[DFT-PBE] (100)-oriented monoclinic ordered Ta0.4Nb0.6N surface (space group C2), 10.3 Å thin film: WF = 3.24 eV
[DFT-PBE] (11-20)-oriented rhombohedral CGe2Si surface (space group R3m), 5.3 Å thin film: WF = 4.49 eV
[DFT-PBE] Nb2WCrN2 (space group P4mm), (110) surface, 4.3 Å film (remark: doubtful): WF = 3.84 eV
[DFT (r2SCAN)] Td-Te2W, two-dimensional crystal, 1 layer thick: WF = 4.44 eV [expt.: Te2W (Pmn21): work function = 4.9 eV ((001) face, laser ARPES)]
[DFT-PBE] RuIrNiSi6 (space group Imm2), (100) surface, 5.8 Å film: WF = 4.88 eV
[PBE+D3(BJ)] GeSe2 (space group P-3m1), sheet, 2 layers: WF = 5.52 eV
[DFT-PBEsol] Cs, (110) slab, around 8 angstroms thick, outermost cesium swapped out for barium: WF = 2.46 eV
[DFT-PBE] (110)-oriented orthorhombic BCoFe surface (space group Fmmm), 3.6 Å thin film: WF = 4.33 eV
[RPBE] (001)-oriented FeB-type SiTi surface (space group Pnma), 9.9 Å thin film: WF = 3.97 eV
[DFT-PBE] CoCu2 (space group Fm-3m), (111) surface, 16.0 Å film (remark: doubtful: the cells may differ in a second way, such as a distortion that only some of them made, so their differences needn't come from the stated change): WF = 4.48 eV
[DFT (LDA)] Se6TaTi2, P-on-Se substitution (next to 3 Ti) in a sheet, dopant: P, 16.7% (remark: doubtful): WF = 5.56 eV
[DFT-PBE] (11-20)-oriented trigonal Co2Ir surface (space group P-3m1), 6.6 Å thin film: WF = 4.56 eV
[DFT-PBEsol] (110)-oriented cubic PtSiZr surface (space group F-43m), 4.3 Å thin film: WF = 3.55 eV
[DFT (r2SCAN)] (001)-oriented monoclinic NiPd3 surface (space group C2/c), 8.8 Å thin film: WF = 4.99 eV
[DFT (r2SCAN)] rhombohedral MoSTe (space group R3m), two-dimensional crystal, 4-layer-thick film (remark: doubtful): WF = 6.00 eV
[rev-vdW-DF2] orthorhombic CrNbSe4 (space group Pmn21), two-dimensional crystal, 2-layer-thick film: WF = 5.35 eV
[PBE+D3(BJ)] monoclinic Se2Te2TiZr (space group Pm), two-dimensional crystal, 2-layer-thick film (remark: doubtful): WF = 5.03 eV
[DFT (LDA)] HfWN2 (space group P-6m2), (11-20) surface, 4.4 Å film: WF = 4.27 eV
[DFT-PBEsol] (100)-oriented tetragonal Au2Ca2Pb surface (space group P4/mbm), 7.9 Å thin film: WF = 3.28 eV
[DFT-PBE] In (space group Fm-3m), (001) surface, 14.4 Å film: WF = 3.92 eV [expt.: In (I4/mmm): work function = 4.12 eV]
[DFT-PBEsol] (110)-oriented orthorhombic CoFeNi2 surface (space group Pmmm), 8.0 Å thin film: WF = 5.14 eV
[PBE+D3] Al3Ag (space group Pm-3m), (111) surface, 11.6 Å film: WF = 3.99 eV
[DFT-PBE] (0001)-oriented hcp Lu surface, 21.9 Å thin film: WF = 3.37 eV [expt.: Lu (hcp, P63/mmc): work function = 3.3 eV]
[DFT-PBEsol] (110)-oriented tetragonal AuPt surface (space group P4/mmm), 11.9 Å thin film: WF = 5.60 eV
[DFT-PBEsol] (110)-oriented tetragonal N2ScY surface (space group P4/mmm), 14.1 Å thin film: WF = 3.25 eV
[DFT (LDA)] rhombohedral NbSSe (space group R3m), two-dimensional crystal, 1 layer thick (remark: doubtful): WF = 5.87 eV
[DFT-PBE] (010)-oriented MnP-type PtSi surface, 7.2 Å thin film: WF = 4.92 eV [expt.: PtSi (Pnma): work function = 5.4 eV (300 K)]
[DFT (LDA)] CrTa3Te8, two-dimensional crystal (remark: not the ground state): WF = 4.92 eV
[DFT-PBEsol] AsClFe2, two-dimensional crystal (remark: doubtful): WF = 5.27 eV
[DFT-PBEsol] ReSTe (space group F-43m), (110) surface, 8.8 Å film: WF = 4.80 eV
[DFT (LDA)] monoclinic S2Se2TaW (space group Cm), two-dimensional crystal, 1 layer thick: WF = 5.82 eV
[PBE+D3(BJ)] 4H-NbSe2 (space group P-6m2), sheet, 3 layers: WF = 5.56 eV [expt.: NbSe2 (P63/mmc): work function = 5.9 eV]